CuSe2 (copper diselenide) (space group P63/mmc) was studied in r2SCAN, where its volume per atom equals 21 Å³ per atom. Experimentally, CuSe2 (Pnnm) has a volume of 19.43 Å³/atom (diffraction).

A phosphorus substitutional on tin in columbite-type stannic oxide (1 in every 8 substituted) was studied in r2SCAN, where its energy of substitution equals 2.2 eV.

A gold substitutional on zinc in ZnBF5 (space group C2/c) (1 in every 4 substituted) was studied in r2SCAN+D4, where its total spin magnetic moment of the cell equals 1 μ_B and its largest on-site spin moment equals 0.573 μ_B.

Mn7As2P2 (space group Amm2) was studied in PBEsol+DMFT, where its largest long-lived d-shell local moment in the paramagnetic state equals 3.786 μ_B and its max. d-shell μ_inst equals 3.901 μ_B.